First-principles data

Q: What does PBE give for MnFe5Se6 in P-3m1 (under biaxial strain of +2.4% in the (0001) plane)?
A: The net magnetic moment μ is 0.55 μB/atom.

Q: What does PBEsol give for Fe3Li3Se4 in Cm (under biaxial strain of -1.5% in the (001) plane)?
A: The net magnetic moment μ is 0.32 μB/atom.

Task: estimate the BLYP result for FeCoNi in Imm2.
Answer: net magnetic moment μ 1.65 μB/atom
As measured, Fe0.3333Co0.3333Ni0.3333 (alloy, Fm-3m) has a saturation moment per atom of 1.7 μB (5 K, SQUID magnetometry).

Q: What does PBEsol give for AgCrS2 (silver chromium disulfide) in C2/m?
A: The net magnetic moment μ is 0.00 μB/atom.

Task: estimate the RPBE result for CoAg3 in P-6m2 (under biaxial strain of -2% in the (0001) plane).
Answer: net magnetic moment μ 0.44 μB/atom

Task: estimate the PBE result for VAu4 in I4/m (under biaxial strain of +2.4% in the (110) plane).
Answer: net magnetic moment μ 0.42 μB/atom
In the lab, unstrained VAu4 (I4/m) shows a saturation moment per atom of 0.2 μB (0 K, approximate value, ordered alloy).

Task: estimate the PBEsol result for Cs2MnS2 in Ibam (+0.75% [001] uniaxial strain).
Answer: net magnetic moment μ 1.00 μB/atom

Q: What does LDA+U give for MnSeO4 in Pnma (remark: not the ground state)?
A: The net magnetic moment μ is 0.83 μB/atom.

Q: What does r2SCAN give for L10 CoPt in P4/mmm?
A: The net magnetic moment μ is 1.22 μB/atom.
In experiments on it, the net moment is 1.2 μB/atom.

Q: What does LAK give for Fe4C in Pm-3m (cell parameters taken from Fe4N)?
A: The net magnetic moment μ is 2.12 μB/atom.

Task: estimate the PBE+U result for AgMnMoO4 in Imma.
Answer: net magnetic moment μ 0.86 μB/atom

Q: What does r2SCAN give for K2Ti7Mn2O19 in C2/m?
A: The net magnetic moment μ is 0.00 μB/atom.

Q: What does revTPSS give for TaV2MoSe6 in R3 (remark: doubtful)?
A: The net magnetic moment μ is 0.30 μB/atom.

Q: What does PBE give for ilmenite-type TiNiO3?
A: The net magnetic moment μ is 0.40 μB/atom.
Experimentally, TiNiO3 (R-3) has a saturation moment per atom of 0.446 μB (in a saturating field, 1.5 K, pulsed-field magnetisation).

Task: estimate the PBEsol result for KTiPCl in R3m (cell parameters taken from KTiPBr).
Answer: net magnetic moment μ 0.25 μB/atom

Task: estimate the r2SCAN result for CoNbSi2 in Pmmm (cell parameters taken from CoVSi2).
Answer: net magnetic moment μ 0.00 μB/atom

Q: What does WC give for VZrS2Se2 in P-3m1?
A: The net magnetic moment μ is 0.18 μB/atom.

Task: estimate the revPBE result for FePt2Ni in P4/mmm (+2% [001] uniaxial strain).
Answer: net magnetic moment μ 1.18 μB/atom

Task: estimate the BLYP result for TiV2NbO8 in Cmm2.
Answer: net magnetic moment μ 0.25 μB/atom

Task: estimate the B3LYP result for hexagonal perovskite rubidium nickel trichloride.
Answer: net magnetic moment μ 0.40 μB/atom

Task: estimate the r2SCAN result for RuCo in P3m1.
Answer: net magnetic moment μ 0.85 μB/atom

Q: What does PBEsol give for Pr2O2S (praseodymium oxysulphide) in P-3m1?
A: The net magnetic moment μ is 0.80 μB/atom.

Q: What does PBE give for LaMn2Si2 in I4/mmm (+3% [110] uniaxial strain)?
A: The net magnetic moment μ is 0.73 μB/atom.
Experimentally, unstrained LaMn2Si2 (ThCr2Si2 type, I4/mmm) has a saturation moment per atom of 0.616 μB (powder, 4.2 K, at 20 kOe, Faraday method).

Q: What does PBE+U give for spinel MnIn2O4 (under biaxial strain of -1.5% in the (001) plane)?
A: The net magnetic moment μ is 0.00 μB/atom.